1. CdSiO3 (space group Cm): DFT (PBE) volume 12.5 Å³/atom; vs experiment: CdSiO3 (P21/c): volume 12.62 Å³/atom (293 K, diffraction)
2. zirconium cobalt trihydride (ZrCoH3) (space group Cmcm), -1.5% isotropic strain within the (001) plane: MACE-MPA-0 (machine-learned potential) volume 7.7 Å³/atom
3. GeSiN2O (space group P21), +0.75% biaxial strain in the (100) plane: DFT (PBEsol) (remark: doubtful) hole mass (harmonic mean over directions) 7.090 m_e
4. ordered HgS0.5Se0.5 (space group P3m1), +1% isotropic strain within the (0001) plane: DFT (PBEsol) volume 27.6 Å³/atom
5. Ca3Mn2O7 (space group Cmcm), -2.4% [001] uniaxial strain: DFT (PBE) mean electron effective mass 1.01 m_e
6. ordered Sn0.125Si0.875C (space group P3m1): DFT (PBE) volume 11.2 Å³/atom
7. Sr2HgB2O6 (space group R-3m), -3% isotropic strain within the (0001) plane: DFT (PBEsol) (remark: doubtful) hole mass (harmonic mean over directions) 1.159 m_e
8. InGa3Te4 (space group P3m1): r²SCAN+rVV10 theoretical band gap 0.43 eV